DFT results

formula & symmetry & case & lab value & theory & remark & result \\
\hline
L12 ZnPt3 & Pm-3m & (111) surface, 4.5 Å film & - & RPBE & - & WF 5.15 eV \\
2H ε-gallium selenide & - & free-standing 2D crystal, 3-layer-thick film & GaSe (P-6m2): ionisation energy 5.4 eV (ultraviolet photoemission in ultrahigh vacuum) & PBE0@PBE & - & IP 6.00 eV \\
ordered Cd$_{0.5}$Hg$_{0.5}$Se$_{0.5}$Te$_{0.5}$(11-20) & P3m1 & slab thickness = 4.5 Å & - & PBEsol & - & ⟨d$_{NN}$⟩ 2.609 Å; z$_{max}$ − z$_{min}$ of the slab's atomic positions 2.981 Å; minimum interatomic distance 2.557 Å \\
VCoAg & Imm2 & - & - & PBE & doubtful & cell length a 2.967 Å; unit cell dimension b 3.117 Å; lattice parameter c 9.049 Å; ρ 8.641 g/cc; ⟨d$_{NN}$⟩ 2.504 Å; minimum interatomic distance 2.381 Å \\
CaGa$_2$(10-10) & P6$_3$/mmc & slab thickness = 15.3 Å & - & PET-OMat-S (machine-learned potential) & - & surface formation energy 1.15 J/m2 \\
ZnCd$_5$S$_2$Se$_4$ & R3 & - & - & r2SCAN & - & hole conductivity effective mass (directional harmonic mean) 0.306 m₀; ΔH$_{mix}$ relative to Cd$_3$SSe$_2$ (R3) and Zn$_3$SSe$_2$ (R3) 1.729 meV atom⁻¹ \\
Mg$_2$TiSiO$_6$ & R3 & - & - & PBE0 & - & calculated band gap 5.80 eV \\
B20 nickel monosilicide(001) & - & slab thickness = 6.7 Å & NiSi (Pnma): work function 4.84 eV (approximate value) & PBEsol & - & WF 4.69 eV \\
Co2Al3 & C2/m & (100) surface, 11.1 Å film & - & PBE & doubtful: it includes the strain energy of another functional's geometry & surface formation energy 1.31 J/m2 \\
SnSb2Te4 & R-3m & - & - & rev-vdW-DF2 & doubtful: the gap is so narrow that the bands may be crossed or inverted & calculated band gap 0.09 eV \\
sodium chloride(001) & - & slab thickness = 8.4 Å & NaCl (Fm-3m): electron affinity 0.8 eV (published photoelectric threshold minus luminescence-excitation gap) & vdW-DF-cx & - & E$_{vac}$ − E$_{CBM}$ 1.12 eV \\
Hf2PS2Cl & Pm & sheet, 2 layers & - & PBE+D3(BJ) & doubtful & IP 5.39 eV \\